Computed values

Within GGA-PBEsol, a neutral vacancy on the N sublattice in LaZnAsN in P63mc (32-atom supercell, elemental reference states) is found to have a formation energy of -1.05 eV.

Within MACE-MPA-0 (machine-learned potential), La4Cu4S7O in R3m (remark: doubtful: the cell and its end members may not have kept one structure) is found to have an energy of mixing from LaCuO2 and LaCuS2 in the R-3m structure of 55.17 meV/atom.

Within HSE06 hybrid DFT, a Mo dopant on a Ru site in pyrochlore Lu2Ru2O7 (1 out of 8) (remark: doubtful: it includes the strain energy of another functional's geometry) is found to have a substitution energy of -2.14 eV.

A neutral native vanadium interstitial in RbMnVBr6 in P312 (27 atoms per supercell) was studied in r2SCAN+rVV10, where its density of states within about 0.4 eV of the Fermi level equals 0.405 states/eV per atom, its spin polarisation near the Fermi level equals 100 %, its net spin moment of the cell equals 26 μB and its largest spin moment on one atom equals 4.582 μB.

Within r2SCAN meta-GGA, HfNb2WN4 (11-20) in P-6m2 (film 7.4 angstroms in thickness) is found to have a surface energy of 2.22 J/m².

Within WC, Mg2Sc2Pd5Pt7 in I-42m is found to have a density of states within about 0.4 eV of the Fermi level of 0.800 states/eV per atom.

Within r2SCAN meta-GGA, the (110) surface of Mg3AgCu2 in P4/mmm (6.6 Å film) is found to have a mean distance to the nearest neighbour of 2.673 Å, a distance between the film's outermost nuclei of 4.554 Å and a shortest distance between two atoms of 2.544 Å.

The (11-20) surface of Na2Nb2Se3S in P3m1 (8.7 Å film) was studied in GGA-PBEsol, where its surface energy equals 1.11 J/m².

Within HSE06 hybrid DFT, MnAl5 (10-10) in P-62m (film 4.0 angstroms in thickness) (remark: doubtful: it includes the strain energy of another functional's geometry) is found to have a surface energy of 0.60 J/m².

Within GGA-PBEsol, Hf2Ni3Cu4 in C2/m is found to have a bulk modulus of 183 GPa.

Y8As3Te4Se in R-3m was studied in HISS, where its density of states within about 0.4 eV of the Fermi level equals 0.326 states/eV per atom.

Within GGA-PBEsol, RuNi3Si2 in Pmc21 is found to have a volume of 11.4 Å³ per atom.

Within TM, a film, in (101) orientation, of Mg3AuAg2 (parent-cubic {310} orientation, with a thickness of about 9 Å) is found to have a work function of 3.71 eV.

Within HSE06 hybrid DFT, a Sr dopant on a Nb site in beta-diniobium carbide in P-31m (1 out of 18) is found to have a density of states within about 0.4 eV of the Fermi level of 0.418 states/eV per atom.

Fe3Ni3Pd2 in Cmmm was studied in WC, where its net magnetic moment equals 1.40 μB per atom.

A neutral vacancy on the Cl sublattice in MnCl2Br2 in P-1 (30-atom supercell, elemental reference states) was studied in PET-OMat-S (machine-learned potential) (remark: doubtful: it includes the strain energy of another functional's geometry), where its formation energy equals 1.21 eV.

Within DFT-LDA, CsHg in P-1 is found to have a density of states within about 0.4 eV of the Fermi level of 0.683 states/eV per atom.

Within r2SCAN meta-GGA, LaCuS2 (100) in Pnma (film 21.5 angstroms in thickness) is found to have an electron affinity of 3.19 eV.

Within GGA-PBEsol, Pt9InSn2 in P4/mmm is found to have a density of states within about 0.4 eV of the Fermi level of 0.444 states/eV per atom.

The (11-20) surface of Pt2Pd7 in P-31m (7.1 Å film) was studied in r2SCAN meta-GGA, where its density of states within about 0.2 eV of the Fermi level equals 1.919 states/eV per atom.

Within DFT-LDA, a neutral Sc interstitial in Sc5CO5 in C2/m (33-atom cell) is found to have a density of states within about 0.4 eV of the Fermi level of 0.240 states/eV per atom.

Within r2SCAN meta-GGA, TaTi2Si3 (100) in P2/m (film 8.4 angstroms in thickness) is found to have a mean distance to the nearest neighbour of 2.562 Å, a distance between the film's outermost nuclei of 7.360 Å and a shortest distance between two atoms of 2.528 Å.

The (010) surface of Mg8Au3Bi2 in Cmmm (21.9 Å film) was studied in HSE12s (remark: doubtful: it includes the strain energy of another functional's geometry), where its surface energy equals 0.59 J/m².

CdHgSe2 in Cm was studied in GGA-PBEsol, where its mean distance from Cd to its 4 nearest neighbours equals 2.640 Å.

A Sb dopant on a Te site (site 1 of 2) in CdZn3S2Te2 in P3m1 (1 out of 8) was studied in PET-OMat-S (machine-learned potential), where its substitution energy equals 1.40 eV.

The (110) surface of Ti3IrCo2 in P4/mmm (8.3 Å film) was studied in GGA-PBEsol, where its mean distance to the nearest neighbour equals 2.469 Å, its distance between the film's outermost nuclei equals 6.548 Å and its shortest distance between two atoms equals 2.315 Å.

Within MACE-MPA-0 (machine-learned potential), LuNi (010) in Pnma (film 8.0 angstroms in thickness) is found to have a surface energy of 1.18 J/m².

A Si dopant on a Ga site in Hf3GaN2 in P63/mmc (x_Si = 25%) was studied in optB88-vdW, where its density of states within about 0.4 eV of the Fermi level equals 0.343 states/eV per atom.

monoclinic zirconia was studied in RS-DDH, where its calculated widest gap near the Fermi level equals 5.528 eV and its calculated gap between filled and empty levels equals 5.528 eV. Experimentally, it has a band gap of 5.5 eV.

Sc4SiGe3O14 in P1 was studied in r2SCAN meta-GGA, where its density equals 4.038 g/cm³, its mean distance to the nearest neighbour equals 1.778 Å, its lattice constant a equals 4.867 Å, its lattice constant b equals 5.343 Å, its lattice constant c equals 10.33 Å and its mean distance from Si to its 4 nearest neighbours equals 1.635 Å.

Ti2NbIn in Fm-3m was studied in WC, where its density of states within about 0.4 eV of the Fermi level equals 1.004 states/eV per atom.

Within r2SCAN meta-GGA, Ru2Co2Cu4Al7Cd in Imm2 (middle dopant–dopant configuration) (remark: doubtful: the reference from which the result counts may be unsound) is found to have an interaction energy of the pair (negative for attraction) of -0.922 eV.